Computed values

[PET-OMat-S (machine-learned potential)] Sr2CoWO6 (strontium cobalt tungstate) (Fm-3m): atomic volume = 13 Å^3/atom [measured: Sr2CoWO6 (P21/c): volume 12.39 Å³/atom (diffraction)]
[PET-OMAD-S (machine-learned potential)] α-magnesium pyrovanadate, -2% uniaxial strain along [010]: atomic volume = 12 Å^3/atom [measured: unstrained Mg2V2O7 (P21/c): volume 11.74 Å³/atom (diffraction)]
[PET-OMAD-S (machine-learned potential)] GaMo2Si (P6_3/mmc): heat of formation = 0.1 eV/atom
[DFT (LDA)] CoGaRuTa (F-43m): density of states N(E) averaged over approximately E_F ± 0.2 eV = 0.712 states/eV per atom, Fermi-surface average of v_F = 2.558 10⁵ m/s, spin polarization near E_F = 21.63 %, largest local spin magnetic moment μ_spin = 0.552 μ_B, E_MCA (positive: easy axis, negative: easy plane) = 0.000 meV/atom, K_u = 0.000 MJ/m³
[BLYP] CrF6Na (Fm-3m) (remark: doubtful: it includes the strain energy of another functional's geometry): heat of formation = -2.7 eV/atom
[DFT-r2SCAN] Hg2MgSe4Zn (C2): atomic volume = 27 Å^3/atom
[DFT-r2SCAN] FeMn3Nb4 (Pmmm), +1.6% biaxial strain in the (010) plane, other dimensions held: density of states N(E) averaged over approximately E_F ± 0.2 eV = 0.532 states/eV per atom, spin polarization near E_F = 42.39 %, largest local spin magnetic moment μ_spin = 1.769 μ_B
[MACE-MPA-0 (machine-learned potential)] La8P4SSe2 (C2/m), -1.6% uniaxial strain along [010]: atomic volume = 29 Å^3/atom